CoNiFe6 [Cmmm, #65] ([010]–[100] shear strain: +2.25%) was studied in hybrid DFT (HSE06), where its computed band gap equals 0.00 eV.

Pb2CdZnSe4 [Pm, #6] was studied in DSH, where its computed band gap equals 2.27 eV.

As measured, InGa3N4 (alloy, P63mc) has a band gap of 2.55 eV (film, 105 nm, 295 K, optical transmission). InGa3N4 [Pmm2, #25] was studied in hybrid DFT (HSE06), where its computed band gap equals 2.04 eV.

Pb2ZnSe2Te [I-4m2, #119] was studied in DFT (PBEsol), where its computed band gap equals 0.00 eV.

Within DFT (PBEsol), MgSn2Se3 [Immm, #71] (remark: doubtful: the gap is so narrow that the bands may be crossed or inverted) is found to have a computed band gap of 0.04 eV.

ZnHgSSe [P3m1, #156] (-4.5% biaxial strain parallel to (10-10), zero out-of-plane strain) was studied in hybrid DFT (HSE06), where its computed band gap equals 1.43 eV.

Within hybrid DFT (HSE06), CrWTiHf2N5 [Imm2, #44] (remark: doubtful) is found to have a computed band gap of 0.00 eV.

In3GaAl4SbAs7 [Pm, #6] (biaxially strained by +2.4% in the (100) plane) was studied in r2SCAN0, where its computed band gap equals 1.62 eV.

HfSnS4 [P-3m1] (on the lattice of HfTiS4) was studied in rVV10, where its computed band gap equals 0.75 eV.

As measured, MgZn3Te4 (alloy, F-43m) has a band gap of 2.4 eV (UV-vis-NIR transmittance). MgZn3Te4 [P-43m, #215] was studied in evGW@r2SCAN, where its computed band gap equals 2.75 eV.

Li2PbSn [F-43m, #216] was studied in hybrid DFT (HSE06), where its computed band gap equals 0.00 eV.

Within DD-PBE0, TaF5 [P4/n] (on the lattice of VF5) is found to have a computed band gap of 10.24 eV.

Within hybrid DFT (HSE06), Co2In3MnS8 [R-3m, #166] is found to have a computed band gap of 0.00 eV.

Within DFT (PBEsol), C4H7I2NSe2 [Cc, #9] (at the lattice parameters of C4H7I2NS2) is found to have a computed band gap of 2.15 eV.

Nb5Pb [Cmmm] was studied in DFT-LDA, where its computed band gap equals 0.00 eV.

As measured, unstrained V3Pt (Pm-3n) has a band gap of 0 eV (a metal, no gap). Cr3Si-type V3Pt (biaxially strained by +2% in the (001) plane) was studied in hybrid DFT (HSE06), where its computed band gap equals 0.00 eV.

TiMoNi2Al4 [Pmm2, #25] was studied in r2SCAN-L, where its computed band gap equals 0.00 eV.

Within DFT (PBEsol), MgPt2 [Fd-3m] is found to have a computed band gap of 0.00 eV.

PtAg5 [P-62m, #189] was studied in BEEF-vdW, where its computed band gap equals 0.00 eV.

PbSn4Se5 [C2/m] (+1.2% biaxial strain in the (001) plane) was studied in DFT-LDA, where its computed band gap equals 0.00 eV.

C8H18P2O4 [C2/m, #12] was studied in rVV10, where its computed band gap equals 3.92 eV.

In the lab, PdIn (B2, Pm-3m) shows a band gap of 0 eV (a metal, no gap). Within hybrid DFT (HSE06), PdIn [P6/mmm, #191] is found to have a computed band gap of 0.00 eV.

PbHg2SeTe2 [P3m1, #156] was studied in MS2, where its computed band gap equals 0.15 eV.

Within hybrid DFT (HSE06), Pt2Ni3Pb4 [P3m1, #156] (at the lattice parameters of Pt2Ni3Sn4) is found to have a computed band gap of 0.00 eV.